Simulation summary

CuC5N3H4S in P21, no. 4, external pressure of 6 GPa | PBE+D3(BJ) | volume per atom 9.4 Å^3/atom; vs lab value: CuC5N3H4S (P21) at ambient pressure: volume = 12.08 Å³/atom (293 K, diffraction)
aluminum vanadium arsenide (Al3V2As3) in R32, no. 155, spin polarization neglected | PBEsol | lattice parameter a 6.803 Å | lattice parameter c 9.118 Å | density 5.557 g/cm3 | nearest-neighbor distance averaged over all atoms 2.534 Å
indium gallium sulfide (InGaS3) in C2/m, no. 12, biaxially strained by -0.5% in the (001) plane | HSE06@PBE | calculated band gap 1.79 eV; vs lab value: unstrained InGaS3 (P61): band gap = 2.73 eV (imaging spectroscopic ellipsometry)
KNaPt4S3Se3 in Cm, no. 8, biaxially strained by +1.6% in the (001) plane | PBE | volume per atom 24.6 Å^3/atom
V3PdCu3Zn in P4mm | PET-MAD-S 1.6 (machine-learned potential) | bulk modulus 151 GPa
CGe7 in P3m1, no. 156 | PET-MAD-S 1.6 (machine-learned potential) | E_form 0.35 eV/atom
La3NbS14TaY3 in P1, no. 1 | MACE-MPA-0 (machine-learned potential) | lowest q = 0 optical phonon frequency ν_opt (minus sign if imaginary) 36.44 1/cm
LiSnS3 in P4mm | PBE | volume per atom 25.5 Å^3/atom
Cd2O8SSe in Pm, no. 6 | PBE | electron effective mass m* 0.40 m0
intermetallic Ca2AgIn in Amm2, no. 38 | PBE | E_form -0.37 eV/atom
TiSSe, sheet | PBEsol (remark: doubtful) | work function Φ 5.50 eV
CGe3Sn4 in P-43m, no. 215, external pressure of 4.5 GPa | PBE | calculated band gap 0.00 eV
intermetallic Fe2PtMn in I4/mmm, no. 139 | PBE (remark: not the ground state) | volume per atom 13.5 Å^3/atom
In4Se3S, sheet, +2% biaxial strain in its plane | PBE | electron effective mass m* 0.19 m0
purple plague (AuAl2) in Fm-3m, +1.5% uniaxial strain along [001], other dimensions held | EAM (force field) (remark: without LO-TO splitting) | ω_max(Γ) 188 1/cm
ordered Sn0.875Si0.125 in P3m1, no. 156, biaxially strained by -0.75% in the (0001) plane | SevenNet-0 (machine-learned potential) | volume per atom 33.9 Å^3/atom